Computed values

Compound; Space group; Method; Result; observed
indium gallium phosphide In3GaP4; P-43m, cubic; HSE; calculated band gap 1.6 eV; In0.75Ga0.25P (P63mc): band gap 1.6 eV (nanostructure, 10 K, photoluminescence assigned to band-to-band emission)
SrMo2O5(SeO3)2; P-1, triclinic; r²SCAN+rVV10; "electron mass within layers 4.9 m_e; electron density of states mass 7.8 m_e; effective density of conduction states at 300 K 5.5e+20 per cm³; distance to the next conduction band 0.09 eV; hole mass 3.5 m_e; hole mass within layers 3.8 m_e"; -